Formula, Symmetry, Method, Result, experiment
NaLaCoWO6, P21, r²SCAN+U, total magnetic moment per atom 0.00 μB/atom, -
indium monoselenide, C2/m, hybrid DFT (HSE06), theoretical bandgap energy 1.63 eV, InSe (phase not stated): band gap = 1.2 eV
Be2MgH6, C2, r²SCANh, theoretical minimum direct band gap 6.72 eV; volumetric mass density 0.95 g/cm^3; E_hull (compound itself excluded from the hull) 24 meV/atom, -
perovskite strontium tantalum oxynitride, -, hybrid DFT (HSE06), V/N 12.9 A^3/atom, -
Mn2LuGdI, P6_3mc, r²SCAN+rVV10, total magnetic moment per atom 0.00 μB/atom, -
Cs2HgPdCl6, Fm-3m, r²SCAN+rVV10, formation energy per atom -1.46 eV/atom, -
SnNi4Gd, F-43m, DFT (r2SCAN), total magnetic moment per atom 0.00 μB/atom, -
Pd2IBrCl2, Pc, r²SCAN+rVV10, formation energy per atom -0.50 eV/atom, -
beta-Cu4BaS3, -, DFT (PBE), V/N 18.3 A^3/atom, volume = 18.24 Å³/atom (diffraction)
TlEu3O, Pm-3m, DFT (r2SCAN), maximum local moment m_max 6.68 Bohr magnetons; Js 0.00 T; magnitude of the spin polarisation of the Fermi-level density of states 0.0 %; magnetic energy difference ΔE = E_other − EFM (lowest-energy other order) -3 meV per magnetic atom, -
Ta2ReIr5B, P4/nmm, DFT (r2SCAN), formation energy per atom -0.57 eV/atom, -
epsilon-iron oxyhydroxide, -, hybrid DFT (HSE06), V/N 8.3 A^3/atom, volume = 8.19 Å³/atom (diffraction)
ThIrAl2Si, I4mm, DFT (r2SCAN), theoretical bandgap energy 0.00 eV, -
BiYCl6, P-6, DFT (r2SCAN), total magnetic moment per atom 0.00 μB/atom, -
B5Se9Cl3, P1, r²SCAN+rVV10, volumetric mass density 3.41 g/cm^3; atomization energy per atom 3.87 eV/atom, -
YKGeS4, P2_1, DFT (r2SCAN), V/N 25.6 A^3/atom, -
MoCoSi, Cmcm, DFT (r2SCAN), incompressibility 281 GPa, -
AlSc3C4, Immm, DFT (r2SCAN), volumetric mass density 3.77 g/cm^3; atomization energy per atom 6.33 eV/atom; DOS at EF 0.22 per eV per atom, -
thallium hexafluorosilicate, Fm-3m, the RPA on the volume (on PBE's orbitals), RPA equilibrium volume 17.08 A^3/atom, -
manganese tetrafluoride, I4/mmm, DFT (PBE), formation energy per atom -2.16 eV/atom, MnF4 (phase not stated): formation enthalpy = -1108 kJ/mol (298 K)
Fe2Mn5Se8, I-4m2, r²SCAN+rVV10, V/N 24.1 A^3/atom, -
CuFeNaAs2, I-4m2, DFT (r2SCAN), V/N 18.5 A^3/atom, -
Au2TlRbI4, I422, r²SCAN+rVV10, total magnetic moment per atom 0.00 μB/atom, -
AgTlLi2F6, R-3, DFT (r2SCAN), theoretical bandgap energy 0.82 eV, -